r2SCAN meta-GGA gives trigonal GaAl5N4P2 (space group P3m1, No. 156) (external pressure of 4.5 GPa) a volume change of -2.882 %. MACE-MPA-0 (machine-learned potential) predicts that rhombohedral CdSb2PbO6 (space group R3, No. 146) has a cell volume per atom of 17.3 A^3/atom. PET-OMAD-S (machine-learned potential) predicts that Cd5STe3Se (space group P1) has an E_form of -0.45 eV per atom. PET-MAD-S 1.6+D3(BJ) (machine-learned potential) gives 3R-MoSe2 (space group R3m) (-2.4% uniaxial strain along [0001]) a cell volume per atom of 20.1 A^3/atom. PBEsol+SOC predicts that TiAu3 (space group Pm-3m) has a density of states N(E) averaged over approximately E_F ± 0.2 eV of 1.387 states/eV per atom, a largest local spin magnetic moment μ_spin of 1.050 Bohr magnetons and a largest orbital moment magnitude on any atom of 0.076 Bohr magnetons. In experiments on BP (F-43m), the smallest direct gap is 4.25 eV (film, photo- and electroreflectance). HSE06 hybrid DFT gives wurtzite BP ((0001) in-plane biaxial strain of -2%) a calculated direct band gap of 3.737 eV. r2SCAN meta-GGA gives orthorhombic HfTaPdSb3 (space group I212121, No. 24) a density ρ of 10.84 g/cm³, an average distance from each atom to its closest neighbor of 2.855 angstrom, a lattice constant a of 5.505 angstrom, a b lattice parameter of 5.507 angstrom, a lattice parameter c of 16.79 angstrom and a mean interatomic distance between tantalum and its 9 nearest neighbouring atoms of 2.932 angstrom. optB86b-vdW predicts that Sc4Sb3Se (space group Pm-3m) (on the lattice of Sc4As3Se) has a density of states N(E) averaged over approximately E_F ± 0.2 eV of 0.261 states/eV per atom.